Calculated properties

Lu2CrGa8 (space group P4/mmm, #123) / DFT (PBE) / maximum local spin moment 2.350 μB
FeZnTi2O6 (space group P1) / DFT (r2SCAN) / maximum local spin moment 3.640 μB
FeMn2Ti2O8 (space group Cmce, #64) / DFT (r2SCAN) / maximum local spin moment 4.110 μB
Ba4Fe2In2O9 (space group Fmmm) / PBE+U / maximum local spin moment 3.640 μB
K3Re2OBr10 (space group I4/mmm, #139), -3% [001] uniaxial strain / DFT (PBE) / maximum local spin moment 0.980 μB
TiRuFe2O6 (space group R3, #146) / MS2 / maximum local spin moment 2.214 μB
hexagonal perovskite rubidium nickel chloride / hybrid DFT (HSE06) / maximum local spin moment 1.625 μB; vs observed: ordered moment = 1.6 μB (for Ni, extrapolated to 0 K)
EuOs4Bi12 (space group Im-3, #204) / PBE+U / maximum local spin moment 6.760 μB
silver chromium diselenide (space group R3m, #160) / PBE0 / maximum local spin moment 3.015 μB; vs observed: ordered moment = 2.58 μB (layered R3m, ordered Ag, for Cr, 1.5 K, neutron powder diffraction)
potassium hexafluoromolybdate(III) (space group Fm-3m, #225) / LAK / maximum local spin moment 2.576 μB
calcium manganite (space group P6_3/mmc, #194) / DFT (r2SCAN) (remark: not the ground state) / maximum local spin moment 2.751 μB; vs observed: CaMnO3 (perovskite, Pnma): ordered moment = 2.6 μB (for Mn, neutron diffraction)
cobalt sulfate (space group Cmcm, #63) / PBEsol+U / maximum local spin moment 2.751 μB; vs observed: ordered moment = 3.3 μB (CrVO4 type, for Co)